Computed values

Ir2RhCu in I-4m2; PBEsol; resistivity times mean free path, ρλ (mean over directions): 6.471 10⁻¹⁶ Ω m²; resistivity times mean free path, ρλ (in the basal plane): 5.305 10⁻¹⁶ Ω m²; resistivity times mean free path, ρλ (along c): 11.54 10⁻¹⁶ Ω m²; Poisson's ratio (Hill average): 0.301; longitudinal speed of sound in a polycrystal: 5.366 km/s; transverse speed of sound in a polycrystal: 2.861 km/s
ordered Mg0.25Zn0.75S0.5Se0.5 in R3m, no. 160, -1% uniaxial strain along [0001]; GW (G0W0@r2SCAN); theoretical smallest direct gap: 2.979 eV
rubidium lanthanum gold bromide RbLaAu2Br6 in R3, no. 146; HSE06; theoretical band gap: 1.18 eV
Sc3HfGa2C2 in P3m1; HSE06; theoretical band gap: 0.00 eV
gold silicide Au3Si in Cmmm, no. 65; PBEsol; density of states within about 0.2 eV of the Fermi level: 0.430 states/eV per atom; mean Fermi velocity: 7.359 10⁵ m/s; Drude plasma energy (mean over directions): 6.993 eV; resistivity times mean free path, ρλ (mean over directions): 8.931 10⁻¹⁶ Ω m²
calcium cobalt carbide Ca3CoC4 in C2/m, no. 12; r2SCAN; lowest optical phonon at the zone centre (negative if imaginary): 83.33 cm⁻¹
cubic antiperovskite Mg3NSb, -0.8% biaxial strain in the (001) plane; LAK; energy relative to the unstrained cell: 1.233 meV/atom; mean in-plane stress, positive in tension: -1.449 GPa
CdBe2S2Se in Imm2; r2SCAN+D4; lowest optical phonon at the zone centre (negative if imaginary): 85.43 cm⁻¹; mean electronic relative permittivity: 5.590; long-wavelength refractive index (mean over directions): 2.364
Na4SiCN4 in C2/m; PET-OMat-S (machine-learned potential) (remark: doubtful: the cell isn't fully relaxed); volume: 14.9 Å³/atom
Ca3SnPb2Se6 in C2/m; HSE06 (remark: doubtful: it includes the strain energy of another functional's geometry); energy of mixing from CaPbSe2 and CaSnSe2 in the P4/mmm structure: 0.703 meV/atom
Mg2HgO3 in Cmcm; PET-OMat-S (machine-learned potential); shear modulus (Hill average): 47.09 GPa; Young's modulus (Hill average): 125.4 GPa; Poisson's ratio (Hill average): 0.332; longitudinal speed of sound in a polycrystal: 5.176 km/s; transverse speed of sound in a polycrystal: 2.598 km/s; elastic Debye temperature: 381.1 K
AlGaCO in Pmm2; HSE06; highest zone-centre vibration of the computed cell: 824.0 cm⁻¹; energy of mixing from Al2CO and Ga2CO in the P-4m2 structure: -10.11 meV/atom
B2 KH, -2.4% biaxial strain in the (001) plane; optPBE-vdW; volume: 18.5 Å³/atom; vs measured: unstrained KH (Fm-3m): volume = 23.15 Å³/atom (diffraction)
yttrium sulfide Y2S3 in P-3m1, no. 164; r2SCAN; theoretical smallest direct gap: 2.498 eV; vs measured: Y2S3 (monoclinic, P21/m): band gap = 2.58 eV
zirconium vanadium nitride Zr5VN6 in P-3m1, no. 164; HSE06 (remark: not the ground state; doubtful: it includes the strain energy of another functional's geometry); energy of formation: -1.67 eV/atom
mercury phosphide HgP2 in P6_3/mmc, no. 194; rVV10; lattice constant a: 3.328 Å; lattice constant c: 14.89 Å; density: 6.107 g/cm³; mean distance to the nearest neighbour: 2.633 Å; shortest distance from P to its first shell of neighbours: 2.286 Å; longest distance from P to its first shell of neighbours: 2.286 Å